{"compound": "tetragonal Bi2ClLaO4", "space_group": "No. 123", "system": "-0.5% biaxial strain in the (001) plane", "method": "PBEsol+D3(BJ)-ATM", "mean electron effective mass [m_e]": 0.25}
{"compound": "tetragonal GeO8SiTi2", "space_group": "No. 82", "method": "SevenNet-0 (machine-learned potential)", "volume [Å³/atom]": 9}
{"compound": "triclinic CHfN2Ti3", "space_group": "No. 1", "system": "-2.4% uniaxial strain along [100]", "method": "PBEsol", "density of states within about 0.4 eV of the Fermi level [states/eV per atom]": 0.337, "energy relative to the unstrained cell [meV/atom]": 7.060, "uniaxial stress, positive in tension [GPa]": -8.400}
{"compound": "monoclinic Hg2Mg2SSe3", "space_group": "No. 6", "method": "r2SCAN", "onset of strong absorption (10 per μm) [eV]": 2.210, "reflectance at 589 nm [%]": 23.34, "refractive index at 589 nm": 2.805, "extinction coefficient at 589 nm": 0.399, "refractive index at 193 nm": 2.300, "extinction coefficient at 193 nm": 1.441}
{"compound": "trigonal Al2C2HfV3", "space_group": "No. 156", "system": "on the lattice of HfV3In2C2", "method": "BLYP", "calculated band gap [eV]": 0.0}
{"compound": "A15 Zr3Au", "space_group": "Pm-3n", "system": "-3% biaxial strain in the (110) plane", "measured": "unstrained Zr3Au (Pm-3n): volume = 20.64 Å³/atom (diffraction)", "method": "r2SCAN", "volume [Å³/atom]": 20}
{"compound": "monoclinic C2F2O4Xe", "space_group": "No. 12", "system": "-3% biaxial strain in the (100) plane", "method": "rVV10", "volume [Å³/atom]": 16}
{"compound": "monoclinic Ni2Se6V", "space_group": "No. 12", "method": "HSE12s", "largest spin moment on one atom [μB]": 1.845}
{"compound": "trigonal PtSe2Te2V", "space_group": "No. 164", "system": "on the lattice of TaPtSe2Te2", "method": "r2SCAN+rVV10", "elastic constant C13 [GPa]": 21.08, "elastic constant C33 [GPa]": 10.92, "elastic constant C44 [GPa]": 23.24, "largest spin moment on one atom [μB]": 1.683, "Poisson's ratio (Hill average)": 0.335}
{"compound": "monoclinic Br4Cl2InLu", "space_group": "No. 5", "method": "HSE06+D3", "calculated band gap [eV]": 4.1}
{"compound": "monoclinic BrC3F3N2S3", "space_group": "No. 11", "system": "on the lattice of C3H3BrN2S3", "method": "rVV10", "calculated smallest direct gap [eV]": 1.446}
{"compound": "tetragonal AgLa4Ni8PtSb6", "space_group": "No. 121", "method": "PBEsol", "volume [Å³/atom]": 19}